[PBEsol] Ga2K2O2TeS in Pmm2, orthorhombic: volume = 22.8 Å³/atom
[PBEsol] Hg3MgSe2Te2 in Cmm2, orthorhombic: volume = 31.1 Å³/atom
[SevenNet-l3i5 (machine-learned potential)] In2Ni2Co2CdMg in P-4m2, tetragonal, P = 2 GPa: volume = 14.8 Å³/atom
[PBEsol] Nb4N5 in I4/m, tetragonal: volume = 11.0 Å³/atom; vs experiment: volume = 11.28 Å³/atom (diffraction)